Calculated properties

Calculations on the (100) facet of monoclinic ordered Hf0.5Zr0.5O2 (P21, No. 4) (10.1 Å film) with PBE yield an ionisation energy of 7.16 eV.
Calculations on the (100) facet of orthorhombic TiSi (Cmmm, No. 65) (7.2 Å film) with PBEsol yield an average nearest-neighbour interatomic distance of 2.614 Å, a slab thickness between the outermost nuclei of 5.465 Å and a shortest interatomic distance d_min of 2.582 Å.
With PET-OMAD-S+D3(BJ) (machine-learned potential), we obtain for tetragonal Ag2AlGaTe4 (I-4, No. 82) a B_0 of 53 GPa.
Calculations on a 2D form of monoclinic WMoS2Se2 (Pm, No. 6) (1 layer) with r2SCAN+D3(BJ) yield a ΔH_f of -0.77 eV/atom.
With PBEsol, we obtain for the (11-20) surface of Zn3SSe2 (P3m1) (4.0 Å film) an electron affinity χ of 3.22 eV.
Calculations on Fe substituting for Hf in Ba3ZrHf2O9 (P4/mmm) (1 in 4) with PBEsol+U yield a total spin magnetic moment of the cell of 4 μB and a max. atomic spin moment m_s of 3.624 μB.
Calculations on Ge-site Ga (site 2 of 2) in rhombohedral CGe2Si5 (R3m, No. 160) (1 in 8) with PBE yield a substitutional energy of 0.37 eV.
Calculations on the (10-10) surface of wurtzite BP (P63mc) (11.0 Å film) with PET-OMat-S (machine-learned potential) yield a surface energy of 1.57 J m-2.
Calculations on rhombohedral NiBr2 (R-3m, No. 166) with HSE03 yield a calculated band-gap energy of 2.92 eV. In the lab, it shows a band gap of 3.5 eV (single crystal, 100 K, photoconductivity).
With PW91, we obtain for the (11-20) surface of W6Mo (R-3) (17.9 Å film) a calculated band-gap energy of 0.00 eV.
Calculations on tetragonal KInTe2 (I4/mcm, No. 140) with PET-OMAD-S (machine-learned potential) yield a mean atomic volume of 33.3 Å^3/atom. When KInTe2 (I4/mcm) is measured, the volume is 33.78 Å³/atom (296 K, diffraction).
Calculations on a (100) film of LaFeSi (about 8 Å thick (on the ordered crystal's own axes)) with PBEsol yield a density of states within about 0.2 eV of the Fermi energy of 1.207 states/eV per atom.
With PBEsol, we obtain for tetragonal PtNi4Al5 (P4/mmm, No. 123) a mean atomic volume of 12.2 Å^3/atom.
With PBE, we obtain for neutral Ge on the Mg site (site 2 of 2) in monoclinic Mg2GeSiN4 (Pc, No. 7) (32-atom cell) an average outward displacement of the defect's nearest neighbors of 0.142 Å and a max. displacement of host atoms of 0.510 Å.
Calculations on neutral Si on the Ge site (site 1 of 3) in monoclinic ordered Ge1.5Si1.5N4 (Pm, No. 6) (28-atom cell) with B3LYP yield a calculated width of the largest electronic gap close to E_F of 5.380 eV and a calculated electronic gap between occupied and empty levels of 5.380 eV.
Calculations on the (001) facet of rutile-type IrO2 (4.7 Å film) with PBE yield a density of states within about 0.2 eV of the Fermi energy of 1.060 states/eV per atom.
With revPBE, we obtain for Cd-site Sb (site 2 of 5) in monoclinic MgCd5Se5Te (Cm, No. 8) (1 in 15) a calculated width of the largest electronic gap close to E_F of 1.027 eV and a calculated electronic gap between occupied and empty levels of 0.000 eV.
Calculations on the (100) surface of Sr2ZrSnO6 (P4/mbm) (11.6 Å film) with HSE03 yield a calculated band-gap energy of 3.49 eV.
With HSE06, we obtain for molybdenite (MoS2) (P63/mmc, No. 194) a calculated width of the largest electronic gap close to E_F of 1.339 eV and a calculated electronic gap between occupied and empty levels of 1.339 eV.
With PBE+D3(BJ), we obtain for the (110) facet of tetragonal SrSi2 (I41/amd, No. 141) (7.7 Å film) a density of states within about 0.2 eV of the Fermi energy of 0.460 states/eV per atom.
Calculations on the (110) facet of tetragonal ordered Hg0.5Mg0.5S (P4/mmm, No. 123) (8.0 Å film) with PET-OMat-S (machine-learned potential) yield a surface energy of 0.24 J m-2.
Calculations on Br-site S in tetragonal SrHBr (P4/nmm, No. 129) (1 in 16) with r2SCAN+rVV10 yield a substitutional energy of 2.54 eV.
With PBEsol, we obtain for the (11-20) surface of Ge7C (P3m1) (3.8 Å film) an average nearest-neighbour interatomic distance of 2.229 Å, a slab thickness between the outermost nuclei of 2.769 Å and a shortest interatomic distance d_min of 1.899 Å.
Calculations on the (100) facet of tetragonal MgTe3 (P-421m, No. 113) (11.7 Å film) with HSE06 (remark: doubtful: the cells may differ in a second way, such as a distortion that only some of them made, so their differences needn't come from the stated change) yield an electron affinity χ of 4.21 eV.